DFT results

V3B2 (space group P4/mbm), Te on the B site, 1 out of 12; HSE06; substitution energy E_sub 5.87 eV
Rh4Ni5 (space group I4/mmm), (100)-oriented surface, 15.5 Å thin film; r2SCAN; net magnetization 0.93 μB per atom
PdAu2In6 (space group Immm), (001) surface, 20.6 Å film; SG4 (remark: doubtful: it includes the strain energy of another functional's geometry); surface energy per unit area 0.83 J/m²
PtTa2S6 (space group C2/m), freestanding sheet, 1L; r²SCAN+D3(BJ); electronic density of states near the Fermi level (within about 0.2 eV) 0.112 states/eV per atom
Mo3WPt8 (space group Immm); PBEsol; calculated E_g 0.00 eV
fluorite-type AuIn2; r2SCAN; formation energy per atom -0.31 eV atom⁻¹ [lab value: formation enthalpy -18 kcal/mol (298.15 K)]
YAgOSe (space group R-3m), (11-20)-oriented surface, 7.9 Å thin film; r2SCAN; calculated min. direct gap 1.501 eV
Hf3ZrIn3 (space group P63/m), (0001)-oriented surface, 12.5 Å thin film; r²SCAN+SOC (remark: doubtful: it includes the strain energy of another functional's geometry); surface energy per unit area 1.34 J/m²
La2Pt3NiIn2 (space group P3m1), neutral Ni-on-Pt antisite (next to 3 In, 4 La, 1 Ni and 3 Pt), 32-atom cell, from the pure elements; mBEEF (remark: doubtful: it includes the strain energy of another functional's geometry); E_f 1.21 eV
CdVO3 (space group Pnma); PBEsol+SOC; net magnetization 0.20 μB per atom [lab value: net moment 0.2 μB/atom (roughly, at 2 K, by SQUID magnetometry, on a polycrystal)]
InAl5Sb6 (space group Pm); r2SCAN; calculated largest gap near E_F 1.368 eV; calculated E_LUMO − E_HOMO 1.368 eV
Cu2HfSe3 (space group P21/m), sheet, 2 layers; r²SCAN+D3(BJ)-ATM; E_vac − E_CBM 4.34 eV
K2NiO2, (110) slab, thickness of about 11 Å, with substitution of the outermost Ni by Mn; r2SCAN; net magnetization 0.70 μB per atom
Sc2Ge2Te5 (space group Cm), (010)-oriented surface, 8.8 Å thin film; PBEsol; surface energy per unit area 0.33 J/m²
NbPtS2Te2 (space group P1); LDA; electronic density of states near the Fermi level (within about 0.4 eV) 0.552 states/eV per atom
spinel ZnGa2O4, Sc on the Ga site, 1 out of 8; r2SCAN; lattice parameter a 8.379 Å; mean distance between the dopant and its 6 nearest neighbours 2.086 Å; relative change in mean atomic volume 1.841 %
Ni12AgSn3 (space group P4/mmm), Co substituting for Ni (site 1 of 5), 4.17% Co; PBEsol; lattice parameter a 3.673 Å; cell parameter along the c axis 14.62 Å; mean distance between the dopant and its 12 nearest neighbours 2.571 Å; relative change in mean atomic volume 0.111 %
Rb2ZnAsH (space group P21/m); PBEsol; electron effective mass 0.36 mₑ
ZrCrAlC (space group P-6m2), neutral Al vacancy (18-fold site), 32-atom cell, from the pure elements; optB88-vdW (remark: doubtful: it includes the strain energy of another functional's geometry); E_f 2.28 eV
SnSi5C6 (space group C222), B on the C site (next to 4 Si), 1 out of 12; r2SCAN; calculated largest gap near E_F 1.307 eV; calculated E_LUMO − E_HOMO 0.000 eV
BaSrAg2Au2Sn2Se8 (space group P2); rev-vdW-DF2 (remark: doubtful: it includes the strain energy of another functional's geometry); alloy formation enthalpy from the C2 parent compounds BaAgAuSnSe4 and SrAgAuSnSe4 -0.392 meV/atom
monoclinic MgWO4, Br on the O site (next to 1 W), 1 out of 16; HSE06; calculated largest gap near E_F 2.291 eV; calculated E_LUMO − E_HOMO 1.986 eV; M_tot per cell 1 μB [lab value: undoped MgWO4 (wolframite, P2/c): band gap 4.06 eV (direct, optical absorption)]
Cd4SSe3 (space group Pmn21), Sb on the Se site (site 1 of 2), 1 out of 12; r2SCAN; M_tot per cell 1 μB; largest on-site spin moment 0.314 μB
cubic MgO2, Ag on the Mg site, 1 out of 16; mBJ; M_tot per cell 1 μB; largest on-site spin moment 0.469 μB
ScZrNi2 (space group Fm-3m), (110)-oriented surface, 8.9 Å thin film; PBEsol; electron work function 3.58 eV
hexagonal Ni3In, Mo on the Ni site, 1 out of 18; HSE06 (remark: doubtful); substitution energy E_sub 0.59 eV
Ir2Rh7 (space group P-31m), (11-20)-oriented surface, 9.3 Å thin film; r2SCAN; surface energy per unit area 2.64 J/m²
MgAu5Al2 (space group Cmmm); LDA; electronic density of states near the Fermi level (within about 0.4 eV) 0.244 states/eV per atom
Sr2FeNbO6 (space group P21/c), neutral Nb on the Fe site, pure-element reservoirs, 40-atom supercell; PBEsol (remark: not the ground state); E_f -4.68 eV
VW2MoSi8 (space group P4/mmm), Sb on the Si site (next to 5 Si, 4 V and 1 W), 1 out of 32; HSE06; electronic density of states near the Fermi level (within about 0.4 eV) 0.167 states/eV per atom
Gd2Nb2PO7 (space group P1), distant pair; PBEsol+U; M_tot per cell 28 μB; largest on-site spin moment 6.855 μB
TiMo2Al2 (space group P4/mbm), (100)-oriented surface, 6.7 Å thin film; HSE06; calculated E_g 0.00 eV